Simulation summary

La₃Ir₂ in R-3; r2SCAN meta-GGA; density of states within about 0.4 eV of the Fermi energy: 0.779 states/eV per atom
Nb₂AlC MAX phase in P6₃/mmc, Mg dopant on an Al site, 12.5% Mg-doped; HISS; density of states within about 0.4 eV of the Fermi energy: 0.285 states/eV per atom
Y2HfZrN4 in P2/m, neutral Hf vacancy, 64-atom cell; DFT (PBEsol) (remark: doubtful); density of states within about 0.4 eV of the Fermi energy: 0.157 states/eV per atom
Sn₃Si₅C₆Ge₂ in R3m; rVV10; density of states within about 0.4 eV of the Fermi energy: 0.133 states/eV per atom
A15 Nb₃Pt in Pm-3n; SG4; density of states within about 0.4 eV of the Fermi energy: 1.111 states/eV per atom
ScHfMo₄ in F-43m; HSE06 hybrid DFT; density of states within about 0.4 eV of the Fermi energy: 0.683 states/eV per atom
Hf4CuZn in P4/mcc; BEEF-vdW; density of states within about 0.4 eV of the Fermi energy: 1.125 states/eV per atom
Ca4Mg6Zn3In in P1; HSE06 hybrid DFT; density of states within about 0.4 eV of the Fermi energy: 0.443 states/eV per atom; energy relative to the composition-weighted average of Ca₂Mg₃Zn₂ and Ca₂Mg₃In₂ in their C2/m forms: 1.836 meV/atom
ScTi₂Al₄ in I4/mmm, neutral Ti monovacancy, 28 atoms/cell; DFT (PBEsol); density of states within about 0.4 eV of the Fermi energy: 0.886 states/eV per atom
A15 V₃Co, As dopant on a Co site, substituted fraction x = 1/8; BEEF-vdW (remark: doubtful: the average over energy may be far from the value at the Fermi level itself, and can even change the other way); density of states within about 0.4 eV of the Fermi energy: 1.119 states/eV per atom
RuS (ruthenium monosulfide), neutral Ru monovacancy in a sheet, 36 atoms/cell; r2SCAN+SOC; density of states within about 0.4 eV of the Fermi energy: 0.314 states/eV per atom
Ca₂La₂Ru in P2/m, Ni dopant on a Ru site, substituted fraction x = 1/6; DFT (PBEsol); density of states within about 0.4 eV of the Fermi energy: 0.999 states/eV per atom
TaSn₃S₈ in P-3m1; DFT-LDA; density of states within about 0.4 eV of the Fermi energy: 0.196 states/eV per atom
Hf₃CoSi₃ in C2/m, Ge dopant on a Si site (next to 3 Co, 5 Hf and 1 Si), substituted fraction x = 1/18; r2SCAN meta-GGA; density of states within about 0.4 eV of the Fermi energy: 0.475 states/eV per atom
CmPd₃ in Pm-3m, neutral Pd dopant on a Cm site, 32 atoms/cell; r2SCAN meta-GGA (remark: doubtful); density of states within about 0.4 eV of the Fermi energy: 0.587 states/eV per atom
HfTi₃W₄As₈ in Cm; DFT (PBEsol); density of states within about 0.4 eV of the Fermi energy: 0.429 states/eV per atom; energy relative to the composition-weighted average of TiWAs₂ and HfWAs₂ in their Pmc21 forms: 6.893 meV/atom
SnHfNb₂S₈ in P2/m, neutral Nb monovacancy (site 1 of 2), 24 atoms/cell; rev-vdW-DF2 (remark: doubtful: the cell, or its vacuum, may be too small for this result); density of states within about 0.4 eV of the Fermi energy: 0.453 states/eV per atom
La₅B₂N₄O₂ in P-1, F dopant on an O site, substituted fraction x = 1/4; DFT (PBEsol); density of states within about 0.4 eV of the Fermi energy: 0.264 states/eV per atom
Y₂Pt₉Ag in P4/mmm, neutral Pt monovacancy (site 4 of 4), 24 atoms/cell; BEEF-vdW; density of states within about 0.4 eV of the Fermi energy: 0.768 states/eV per atom
Ti₅Ga₂Sn in Fmmm, Sb dopant on a Sn site, substituted fraction x = 1/4; r2SCAN meta-GGA; density of states within about 0.4 eV of the Fermi energy: 1.167 states/eV per atom
β-MoGe2 in I4/mmm; mBEEF; density of states within about 0.4 eV of the Fermi energy: 0.199 states/eV per atom
Ti₃TaRu₂ in P4/mmm, neutral Ru-on-Ti antisite defect (8-fold site), 24 atoms/cell; r2SCAN meta-GGA; density of states within about 0.4 eV of the Fermi energy: 0.815 states/eV per atom
Co₂FeSi in Fm-3m; r2SCAN meta-GGA; density of states within about 0.4 eV of the Fermi energy: 0.311 states/eV per atom; spin polarization near the Fermi level: -11.09 %; largest atomic spin magnetic moment: 3.124 μB; vs observed: ordered moment 2.6 μB (L2_1 full Heusler, for Fe, 300 K, XMCD at L2)
Pt₅NiGe₃ in Cm; DFT (PBEsol); density of states within about 0.4 eV of the Fermi energy: 0.271 states/eV per atom
TiCo₂Al₃ in P4/mmm, neutral Ti-on-Al antisite defect (8-fold site), 24 atoms/cell; r2SCAN meta-GGA; density of states within about 0.4 eV of the Fermi energy: 0.567 states/eV per atom
YMn₂Al₂C in P4/mmm, neutral Al monovacancy, 24 atoms/cell; DFT-LDA; density of states within about 0.4 eV of the Fermi energy: 0.683 states/eV per atom; spin polarization near the Fermi level: -14.26 %; net magnetic moment of the simulation cell (spin only): 8.743 μB; largest atomic spin magnetic moment: 1.423 μB
Y₂Sc₂BBr₅ in C2/m, Cl dopant on a Br site (next to 3 Sc and 1 Y), substituted fraction x = 1/15; DFT (PBEsol); density of states within about 0.4 eV of the Fermi energy: 0.397 states/eV per atom
Ti4SnC2Se in P-6m2, neutral C vacancy, 32-atom cell; vdW-DF2; density of states within about 0.4 eV of the Fermi energy: 0.570 states/eV per atom
ordered YGa₁.₅Al₁.₅ in R-3m; optB86b-vdW; density of states within about 0.4 eV of the Fermi energy: 0.361 states/eV per atom
C15 ZrCr2 in Fd-3m, W substituting for Zr, 1 in 8; r2SCAN+rVV10 (remark: doubtful: the average over energy may be far from the value at the Fermi level itself, and can even change the other way); density of states within about 0.4 eV of the Fermi energy: 0.688 states/eV per atom
Pd₃In₂As in Cmc2₁; HSE06 hybrid DFT; density of states within about 0.4 eV of the Fermi energy: 0.357 states/eV per atom
SnPtGe in F-43m, Bi dopant on a Ge site, substituted fraction x = 1/8; DFT (PBEsol); density of states within about 0.4 eV of the Fermi energy: 0.445 states/eV per atom